MACE-MPA-0 (machine-learned potential) predicts that AlGaSc2O6 in Cm, #8 has an enthalpy of formation of -3.05 eV per atom.

DFT (LDA) predicts that HfSiCSn in P3m1, #156 has an enthalpy of formation of 0.36 eV per atom.

DFT (PBEsol) gives AlYLa2O6 in P4/mmm, #123 an enthalpy of formation of -3.19 eV per atom.

DFT (LDA) predicts that Ni9Pt2Pd in P4/mmm has an enthalpy of formation of -0.01 eV per atom.

RPBE gives Mo2Ta2TiSe10 in P3m1 (remark: doubtful: it includes the strain energy of another functional's geometry) an enthalpy of formation of -0.60 eV per atom.

DFT (PBEsol) gives HgAg2O2 in I4/mmm, #139 (remark: doubtful: it includes the strain energy of another functional's geometry) an enthalpy of formation of -0.03 eV per atom.

DFT (PBE) predicts that Al2YScN4 in Pm, #6 has an enthalpy of formation of -1.32 eV per atom.

DFT (PBEsol) predicts that ordered Zr0.5Ti0.5C in C2/m, #12 has an enthalpy of formation of -0.85 eV per atom.

DFT (PBE) gives Sn2GeSe3 in P-3m1, #164 an enthalpy of formation of -0.36 eV per atom.

LAK predicts that RuNiGe4 in R-3m (remark: doubtful: it includes the strain energy of another functional's geometry) has an enthalpy of formation of 0.00 eV per atom.

When MoLi2O4 (R-3) is measured, the formation enthalpy is -1520 kJ/mol (298.15 K, National Bureau of Standards evaluation of thermochemical measurements). DFT (PBE) gives spinel MoLi2O4 an enthalpy of formation of -2.22 eV per atom.

DFT (PBE) predicts that ordered Ta1.5Nb0.5O5 in Pm, #6 (remark: doubtful: it includes the strain energy of another functional's geometry) has an enthalpy of formation of -2.85 eV per atom.

As measured, Ni3Sb (δ, Pmmn) has a formation enthalpy of -75.3 kJ/mol, or -0.195 eV/atom. DFT (PBEsol) predicts that Ni3Sb in Pm-3m, #221 has an enthalpy of formation of -0.18 eV per atom.

DFT (LDA) predicts that CrBO3 in R-3c (remark: doubtful: it includes the strain energy of another functional's geometry) has an enthalpy of formation of -2.53 eV per atom.

rev-vdW-DF2 predicts that PtHfS2Se2 in P3m1, #156 has an enthalpy of formation of -0.97 eV per atom.

DFT (PBEsol) gives Ir6Fe3GeSi2 in P-3m1, #164 an enthalpy of formation of -0.18 eV per atom.

Experimentally, PtSb (P63/mmc) has a formation enthalpy of -105 kJ/mol (298.15 K, direct synthesis calorimetry). DFT (r2SCAN) predicts that NiAs-type PtSb in P63/mmc, #194 (remark: doubtful: it includes the strain energy of another functional's geometry) has an enthalpy of formation of -0.44 eV per atom.

DFT (PBEsol) predicts that PbCaH4 in P-6m2, #187 (remark: doubtful: it includes the strain energy of another functional's geometry) has an enthalpy of formation of -0.12 eV per atom.

MACE-MPA-0 (machine-learned potential) gives Al2AgCuSc4 in P4/mmm, #123 an enthalpy of formation of -0.35 eV per atom.

PET-OMat-S (machine-learned potential) gives Zn3Mg5S7Se in P3m1, #156 an enthalpy of formation of -1.16 eV per atom.

DFT (LDA) predicts that ZnSnSe2 in I4/mcm, #140 has an enthalpy of formation of -0.02 eV per atom.

MACE-MPA-0 (machine-learned potential) predicts that ordered Sn0.5Si0.5Se2 in C2, #5 has an enthalpy of formation of -0.29 eV per atom.

SCAN gives CrMnAs2 in Pmc21 (remark: doubtful: it includes the strain energy of another functional's geometry) an enthalpy of formation of -0.30 eV per atom.

DFT (r2SCAN) predicts that Be3PbO4 in P-62c, #190 (remark: doubtful: it includes the strain energy of another functional's geometry) has an enthalpy of formation of -2.47 eV per atom.

DFT (PBEsol) predicts that SbAlPAs in Pmm2, #25 has an enthalpy of formation of -0.07 eV per atom.

SevenNet-l3i5 (machine-learned potential) gives Ta2SrNa2Te7 in I4/mmm, #139 an enthalpy of formation of -0.47 eV per atom.

optB88-vdW predicts that NbMo in Pm-3m has an enthalpy of formation of -0.13 eV per atom.

DFT (PBEsol) gives Pt7ZrSi8 in Pm, #6 an enthalpy of formation of -0.69 eV per atom.

DFT (r2SCAN) gives TaBGe2 in P3m1, #156 an enthalpy of formation of 0.28 eV per atom.

LAK gives full-Heusler AlFe2Ta in Fm-3m, #225 an enthalpy of formation of -0.10 eV per atom.

SCAN gives NiCoB2 in P21/m (remark: doubtful: it includes the strain energy of another functional's geometry) an enthalpy of formation of -0.27 eV per atom.

In experiments on CuSbSe2 (Pnma), the formation enthalpy is -0.255 eV/atom (298 K, EMF). AM05 gives CuSbSe2 in R3m, #160 (remark: doubtful: it includes the strain energy of another functional's geometry) an enthalpy of formation of 0.02 eV per atom.